Formula, Space group, System, experiment, Method, Remark, Result
Cu4K3Mo4N8Na, "I-4m2, tetragonal", at 6 GPa, -, LDA, -, density of states within about 0.4 eV of the Fermi energy 0.530 states/eV per atom
spinel zinc indate, "Fd-3m, cubic", -0.5% biaxial strain in the (001) plane, -, BLYP+D3, -, theoretical minimum vertical band gap 1.237 eV
Al2NbNi9, "P4/mmm, tetragonal", -1.5% uniaxial strain along [100], -, PET-MAD-S 1.6 (machine-learned potential), -, "E_strained − E_unstrained 1.443 meV per atom; uniaxial stress (+ tensile, − compressive) -2.702 GPa"
CoFe6Mn, "P4/mmm, tetragonal", -0.5% biaxial strain in the (001) plane, -, PBE, -, density of states within about 0.2 eV of the Fermi energy 0.850 states/eV per atom; DOS spin polarization near EF 27.08 %; largest local magnetic moment (spin contribution) 2.336 μB; E_strained − E_unstrained 0.471 meV per atom; average of the two in-plane principal stresses (tension taken as positive) -1.268 GPa
C3Ta2V, "P-6, hexagonal", -, -, vdW-DF-cx, -, theoretical E_gap 0.00 eV
Sn3C2Ge, I-4m2, -, -, revPBE, -, average volume per atom 21.0 Å³ per atom
GeS4Sb2, "I-4m2, tetragonal", -, -, PET-OMAD-S (machine-learned potential), -, formation energy from the elements -0.20 eV atom⁻¹
In2SSb2Te5, -, nanosheet, -, HSE06@PBE, doubtful, EA 4.68 eV
anatase-type ZrO2, I41/amd, -, -, WC, doubtful: it includes the strain energy of another functional's geometry, total energy with respect to the Pca21 structure 37.49 meV per atom
ReS3SeW, -, "nanosheet, +1.5% uniaxial strain in its plane, at right angles to a shortest lattice vector", -, PBE, doubtful, WF 4.49 eV
rock-salt zirconium nitride, -, -, volume = 11.99 Å³/atom (diffraction), optB88-vdW, -, average volume per atom 12.3 Å³ per atom
Cd6Se5Te, "R3, rhombohedral", +2% uniaxial strain along [0001], -, LDA, -, mean transverse strain ε_trans -0.631 %